Computed values

1. AgMnO2 in C2/m, (100) surface, 10.7 Å film: HSE06 hybrid DFT (remark: not the ground state) computed band gap 2.08 eV [experiment: bulk AgMnO2 (C2/m): band gap 1.43 eV (powder, indirect optical transition)]
2. PbFCl-type NdSF, (0 0 1) face, film 13.6 angstroms in thickness: HSE06 hybrid DFT maximum site-projected spin moment 2.841 Bohr magnetons
3. monoclinic Cd3Hg2Se2Te3 in Cm: SCAN+rVV10 (remark: doubtful: it includes the strain energy of another functional's geometry) ΔEf -0.35 eV per atom
4. orthorhombic InGaAl2P4 in Pmm2, neutral aluminum self-interstitial, 64-atom supercell: r2SCAN meta-GGA computed width of the largest electronic gap close to EF 1.435 eV, computed HOMO-LUMO energy gap ΔEHL 0.000 eV
5. tetragonal HfZrCN in P4mm, neutral hafnium vacancy (next to 4 C and 2 N), 48 atoms per supercell, pure elements as reference: rev-vdW-DF2 (remark: doubtful: it includes the strain energy of another functional's geometry) ΔEf 6.40 eV
6. tetragonal Cu2ZnAlSe4 in I-42m, silicon substituting for aluminum, site fraction 1/4: DFT-LDA (remark: doubtful: it includes the strain energy of another functional's geometry) substitutional energy 1.00 eV
7. fluorite-type PtSn2, cobalt substituting for platinum, site fraction 1/8: r2SCAN meta-GGA (remark: doubtful) DOS within ~0.4 eV of EF 0.296 states/eV per atom
8. orthorhombic ordered Ga0.4Al0.6N in Imm2, zinc substituting for aluminum (site 2 of 2), site fraction 1/15: PET-OMat-S (machine-learned potential) substitutional energy 3.66 eV